Calculated properties

When monoclinic Rb2SnCl2Br4 (C2/m) is calculated with PBEsol (remark: without LO-TO splitting), the top optical phonon is 286 cm-1.
We ran r²SCAN on triclinic calcium cadmium aluminum selenide CaCd2Al2Se6 (P1) (remark: without LO-TO splitting) and found that its top optical phonon is 384 cm-1.
We ran r²SCAN on Hg2SnSiAs4 (I-4) (remark: without LO-TO splitting) and found that its top optical phonon is 361 cm-1.
When L10 AuCu (P4/mmm) is calculated with HISS+SOC (remark: without LO-TO splitting), the top optical phonon is 189 cm-1.
We ran r²SCAN on hexagonal silver gold aluminum oxide AgAuAl2O4 (P-6m2) (at 10 GPa) (remark: without LO-TO splitting) and found that its top optical phonon is 843 cm-1.
We ran r²SCAN on ScPtPd2 (P4/mmm) (remark: without LO-TO splitting) and found that its top optical phonon is 213 cm-1.
We ran HSEsol+SOC on CsAgO2 (C2/c) (remark: without LO-TO splitting) and found that its top optical phonon is 630 cm-1.
When WGe2 (I4/mmm) (+2% biaxial strain in the (001) plane, other dimensions held) is calculated with HSE06 (remark: without LO-TO splitting), the top optical phonon is 276 cm-1.
We ran r²SCAN on tetragonal calcium beryllium fluoride CaBeF4 (I41/a) (+1.8% shear strain between [110] and [001]) (remark: without LO-TO splitting) and found that its top optical phonon is 791 cm-1.
In the lab, NbS2 (3-layer polytype, R3m) shows a highest zone-centre phonon of 450 cm⁻¹ (Raman spectroscopy). We ran LDA on hexagonal niobium sulfide NbS2 (P63/mmc) (remark: without LO-TO splitting) and found that its top optical phonon is 419 cm-1.
We ran r²SCAN on rhombohedral GeSi9 (R3m) (remark: without LO-TO splitting) and found that its top optical phonon is 512 cm-1.
We ran r²SCAN on tetragonal indium gallium phosphide InGa2P3 (I-4m2) (remark: without LO-TO splitting) and found that its top optical phonon is 365 cm-1.
When monoclinic mercury zinc telluride HgZn2Te3 (C2) is calculated with PBEsol (remark: without LO-TO splitting), the top optical phonon is 196 cm-1.
Measurements on unstrained Si (4-layer polytype, P63/mmc) find a highest zone-centre phonon of 516 cm⁻¹ (powder, Raman at room temperature). When hexagonal diamond Si (+1.5% shear strain between [1-100] and [0001]) is calculated with LDA (remark: without LO-TO splitting), the top optical phonon is 507 cm-1.
When cubic Ru-Pb compound RuPb (Pm-3m) (on the lattice of RuSn) is calculated with HSE06 (remark: without LO-TO splitting), the top optical phonon is 176 cm-1.
When Ta3Se (Pm-3n) is calculated with HSE03 (remark: without LO-TO splitting), the top optical phonon is 246 cm-1.